crystal & space group & case & measured & functional & remark & result \\
\hline
InGeTe3 & P-31m, #162 & - & - & DFT (r2SCAN) & - & static dielectric constant κ 16.9 \\
AgCd2InSe4 & I-42m, #121 & - & - & hybrid DFT (HSE06) & - & smallest vertical energy difference, up to 5 eV, between the electron band and the next band near the conduction band edge in HSE06 2.37 eV \\
Cu2SiSe3 & Cc, #9 & gap: own, wavelength: 589, thickness: 500 & - & DFT (r2SCAN) & - & computed absorption onset relative to the band gap 0.10 eV; computed Kane energy at the minimum direct band gap 1.85 eV; refractive index at 589 nm 3.48; birefringence Δn at 589 nm 0.374 \\
TcIr3 & P63/mmc, #194 & - & - & DFT (r2SCAN) & - & spin polarization P of the electric current (P < 0 for minority spin) 0.00 %; min. plasma freq. over all directions 6.57 eV; free-carrier plasma frequency along the direction where it is highest 7.09 eV; resistivity × mean free path (ρλ) 6.2 10⁻¹⁶ Ω m²; resistivity–mean free path product along the most favorable axis 5.2 10⁻¹⁶ Ω m²; ρ0λ along the worst transport axis 6.8 10⁻¹⁶ Ω m² \\
roquesite (CuInS2) & - & (1 1 1) slab & - & DFT (r2SCAN) & may be polar & γ_surf 0.63 J/m2 \\
clinopyroxene MgGeO3 & C2/c, #15 & - & - & derived from AMSET without the carriers' screening of phonons (r²SCAN's bands fitted to HSE06's, with spin-orbit coupling), and from the phonons' Boltzmann equation (r²SCAN) & - & dimensionless figure of merit at 900 K, optimised over electron concentration, with the phonon thermal conductivity scaled from 300 K 0.0439 \\
Y5Pd2Al3 & Cmcm, #63 & - & - & phonons alone in r²SCAN, at 300 K & - & electron λ_mfp (300 K, r2SCAN) 2.8 nm \\
Si2BP & I-42d, #122 & temperature: 300, mass of: B, mass: 28.0 & - & Boltzmann equation in r²SCAN, with B's mass set to 28 & - & coherence fraction κC/(κP + κC) at 300 K from r2SCAN BTE calculations with one element's mass modified 0.56 %; Γ_4ph/Γ_total of heat-carrying phonons at 300 K (r2SCAN, BTE, mass of one element changed) 3.5 %; mean free path Λ50 at which the normalized cumulative κ_lat reaches 0.5 (r²SCAN BTE, one element's mass modified, T = 300 K) 226.8 nm; κph,a (300 K, r2SCAN BTE, modified mass for one atomic species) 128.08 W m⁻¹ K⁻¹; r2SCAN lattice thermal conductivity κ_lat in the b direction at 300 K from the Boltzmann transport equation with one element's mass altered 128.08 W m⁻¹ K⁻¹; phonon thermal conductivity in the c direction at 300 K from the BTE with r2SCAN force constants and one element assigned a different mass 125.73 W m⁻¹ K⁻¹ \\
CuMgInTe3 & C2221, #20 & - & - & DFT (r2SCAN) & - & total magnetic moment per atom 0.00 μ_B/atom \\
sigma-Ni2P2O7 & - & - & - & r²SCAN+U & without scattering by spins & κph,a (300 K, r2SCAN+U BTE) 3.32 W m⁻¹ K⁻¹; b-axis lattice thermal conductivity κl at T = 300 K from Boltzmann transport theory at the r²SCAN+U level 3.43 W m⁻¹ K⁻¹; lattice thermal conductivity along the c axis at 300 K (BTE, r2SCAN+U) 3.18 W m⁻¹ K⁻¹; phonon thermal conductivity κph in the direction where it is highest, from the Boltzmann equation with r2SCAN+U at 300 K 3.49 W m⁻¹ K⁻¹; r2SCAN+U BTE mean phonon thermal conductivity at 300 K neglecting phonon-isotope scattering 3.34 W m⁻¹ K⁻¹ \\
Ti2SnSi3 & Pmmn, #59 & - & - & DFT (PBEsol) & - & electrical resistivity of a square nanowire 8 nm wide at 300 K 42.5 μΩ·cm \\
NbMoC & Fdd2 & - & - & DFT (r2SCAN) & - & formation energy per atom -0.37 eV atom⁻¹ \\
Mn2Fe3Al4 & P-3m1, #164 & - & - & DFT (r2SCAN) & - & resistivity × mean free path (ρλ) 11.8 10⁻¹⁶ Ω m²; resistivity–mean free path product along the most favorable axis 10.7 10⁻¹⁶ Ω m²; ρ0λ along the worst transport axis 12.4 10⁻¹⁶ Ω m²; spin polarization P of the electric current (P < 0 for minority spin) 77 % \\
TbVO3 & Pnma & - & - & r²SCAN+U & - & K0 202 GPa \\
A-site-ordered perovskite YCu3Cr4O12 & - & double counting: following, kelvin: 600 & - & r²SCAN+DMFT at 600 K, paramagnetic & - & computed paramagnetic-phase band gap from dynamical mean-field theory 0.0 eV; maximum persistent local moment μ_loc (one Cartesian component, paramagnetic DMFT) 2.21 μ_B; largest instantaneous local magnetic moment along one axis from DMFT 2.58 μ_B \\
Al2O3 & R-3c, #167 & - & bulk modulus 253.5 GPa (295 K, Voigt-Reuss-Hill average of measured elastic constants) & a learned potential, Reuss's bound at 300 K, on a structure that the potential relaxed and DFT didn't & - & Reuss-averaged bulk modulus BR at 300 K (ML potential) 254.2 GPa \\
Ba2YAg5Se6 & C2/m & - & - & hybrid DFT (HSE06) & - & computed minimum direct band gap 2.03 eV \\
Li5Ag & C2/m & - & - & isotropic Eliashberg theory in r²SCAN & - & isotropic Eliashberg Tc (r2SCAN, SOC-corrected where applicable) 0.5 K \\
SrSn3Se4 & Cmmm & - & - & DFT (r2SCAN) & - & atomic volume 28.4 Å³ per atom \\
Ba5Bi3O & I4/mcm, #140 & - & - & DFT (r2SCAN) & - & maximum magnetic moment on an individual atom 0.22 μ_B; μ0M 0.00 T; energy gain of the FM state over the most stable alternative spin configuration -6 meV per magnetic atom \\
Mg30ZnNiO32 & P4/mmm, #123 & - & - & r²SCAN+U & - & formation energy per atom -2.95 eV atom⁻¹ \\
Ag2ZnSiTe4 & I-42m, #121 & - & - & r²SCAN+rVV10 & - & rigidity modulus 16 GPa; modulus of elasticity in tension 43 GPa \\
PtInGe & P4/nmm & (102) surface & - & DFT (r2SCAN) & - & WF 4.60 eV \\
RuP4 & C2221, #20 & - & - & DFT (r2SCAN) & - & Debye sound velocity 5.39 km/s; longitudinal sound velocity along the fastest direction 9.24 km/s; minimum sound velocity over all directions 3.81 km/s; polycrystalline acoustic impedance 38.9 MRayl; Cahill's glass limit of the phonon thermal conductivity at 300 K 1.25 W m⁻¹ K⁻¹ \\
Ti3Nb3Sn2 & R32, #155 & no spin & - & DFT (r2SCAN) & - & density 7.50 g/cm^3; cohesive energy (E_coh) 5.26 eV atom⁻¹; N(EF) 1.462 per eV per atom \\
luzonite-type In3GaAs4 & P-43m, #215 & (1 1 0) slab & - & r²SCAN+rVV10 & - & γ_surf 0.71 J/m2 \\
Cs2NaVO4 & P21/m & - & - & r²SCAN+rVV10 & - & density 4.44 g/cm^3; signed distance to the hull of all other phases (positive above) -37 meV per atom; cohesive energy (E_coh) 4.81 eV atom⁻¹ \\
Ca2InTaO6 & P21/c & - & - & DFT (r2SCAN) & - & lattice thermal conductivity along the most conductive direction at 300 K (BTE, r2SCAN) 5.33 W m⁻¹ K⁻¹ \\
FeAs2S4 & Pnma, #62 & - & - & hybrid DFT (HSE06) & - & computed minimum direct band gap 1.48 eV; computed band-gap energy (incl. SOC) 1.48 eV \\
chalcopyrite CuGaS2 & - & - & density 4.35 g/cm³ (gallite, calculated from X-ray cell) & r²SCAN+rVV10 & - & density 4.46 g/cm^3; signed distance to the hull of all other phases (positive above) -67 meV per atom; cohesive energy (E_coh) 4.04 eV atom⁻¹ \\
Li3La7Fe2O16 & Cm & - & - & DFT (r2SCAN) & - & atomic volume 13.0 Å³ per atom \\
Sr3Sb4O12 & Im-3m, #229 & - & - & G0W0 from r²SCAN & - & band narrowing at EF from r2SCAN to G0W0 -6 %; occupied band width W_occ (G0W0 starting from r²SCAN) 14.39 eV; Z(EF) from r2SCAN-based G0W0 0.697 \\